Cu2CoMnS4 (I-42m), double counting: fixed, kelvin: 600 by PBEsol+DMFT at 600 K with a fixed double counting, paramagnetic → DMFT-calculated electronic gap of the paramagnet 0.0 eV, largest screened local moment along one axis from paramagnetic DMFT 4.0 μB, maximum instantaneous local moment along a single axis (DMFT) 4.10 μB
CeHf2O6 (I4/mmm) by r2SCAN+U → crystallographic density Dx 9.41 g/cm³, energy above the convex hull of competing phases 104 meV per atom
sodium periodate (P3_121) by PBE → total magnetic moment per atom 0.00 μB per atom
niobium pentafluoride (C2/c) by r2SCAN → atomic volume 14.1 A^3/atom [lab value: NbF5 (C2/m): volume = 14.72 Å³/atom (diffraction)]
bismuth dioxide (C2/c) by HSE06+D3 → ΔEf -0.99 eV/atom
ScCo2Si2 (Pbcm) by r2SCAN → calculated bandgap 0.00 eV
CoFeO2(OH)2 (P2_1/c) by r2SCAN → crystallographic density Dx 5.03 g/cm³, energy above the convex hull of competing phases 38 meV per atom, crystal binding energy relative to isolated atoms 4.48 eV/atom
EuPdSb (Pnma) by r2SCAN → modulus of elasticity in shear 37 GPa, Young's modulus 95 GPa
VWNi4 (Pmmm) by r2SCAN → atomic volume 11.6 A^3/atom
CsInTe3 (P2_1/c) by r2SCAN+rVV10 → ΔEf -0.68 eV/atom
Sr2PdGe2O7 (C2/c), compare: mixture by PBE against the same mixture → PBE decomposition energy Ed (compound minus competing-phase mixture) 43 meV per atom
IrBrF5 (P-1) by r2SCAN → atomic volume 17.6 A^3/atom
ThNi2 (P6/mmm) by r2SCAN → crystallographic density Dx 10.68 g/cm³, crystal binding energy relative to isolated atoms 5.45 eV/atom, total density of states (TDOS) at EF 1.08 per eV per atom
Pd6BeIn2 (P-62m) by r2SCAN → total magnetic moment per atom 0.00 μB per atom
SbAsF8 (P1) by r2SCAN+D4 → total magnetic moment per atom 0.00 μB per atom
HfSn(BO3)2 (R-3) by r2SCAN → total magnetic moment per atom 0.00 μB per atom
LiLaI2 (P6_3/mmc) by HSE06 → calculated bandgap 0.00 eV
BaIn2O4 (P2_1/m) by r2SCAN → ΔEf -2.17 eV/atom
NaH2F3 (P-1) by HSE06 → calculated bandgap 9.59 eV
cesium manganese bromide (P6_3/mmc) by HSE06 → lowering of the HSE06 energy gap when all spins are set parallel 1.12 eV, HSE06 band gap in the ferromagnetic state 3.65 eV
Th2MnAs2O2 (P-4m2) by r2SCAN → ΔEf -2.41 eV/atom
Mn4Rh (I4/m) by r2SCAN → ΔEf -0.24 eV/atom
MnFe3 (P6_3/mmc) by PBE → total magnetic moment per atom 0.14 μB per atom
double perovskite Ba2YbTaO6 by r2SCAN → crystallographic density Dx 8.12 g/cm³, energy above the convex hull of competing phases -95 meV per atom, crystal binding energy relative to isolated atoms 6.49 eV/atom